crystal	space group	system	theory	remark	top zone-centre optical mode [cm⁻¹]	measured
KCuO	F-43m	-	PBE	without LO-TO splitting	274	-
Al3InP4	P-43m	-0.5% biaxial strain in the (001) plane	GFN1-xTB (tight binding)	without LO-TO splitting	364	-
ZnBeSe2	P3m1	[0001]–[11-20] shear strain: +1.5%	PET-OMat-S+D3(BJ) (machine-learned potential)	without LO-TO splitting	518	-
In2Cd3Pt3	Pmm2	-	PET-OMAD-S (machine-learned potential)	without LO-TO splitting	183	-
Al2AsSb	R3m	-	PBEsol+D3(BJ)	without LO-TO splitting	372	-
Ni3PdGe2Si2	Pm	-	MACE-MPA-0 (machine-learned potential)	without LO-TO splitting	339	-
ZrO2	P42/nmc	+1.2% biaxial strain in the (001) plane	rigid-ion Morse (force field)	doubtful; without LO-TO splitting	720	unstrained ZrO2 (tetragonal, P42/nmc): highest zone-centre phonon = 648 cm⁻¹ (powder, Raman spectroscopy)
ScBiSeTe2	R3m	-	PBE+D3(BJ)	without LO-TO splitting	236	-
In4PSb3	P-4m2	-	PBEsol	without LO-TO splitting	267	-
IrCu	P4/mmm	-	PET-OMat-S (machine-learned potential)	without LO-TO splitting	236	-
Ba2F2ClI	P4mm	+1% uniaxial strain along [110]	PBEsol	without LO-TO splitting	273	-
In3AsSb2	Imm2	-	PBE	without LO-TO splitting	203	-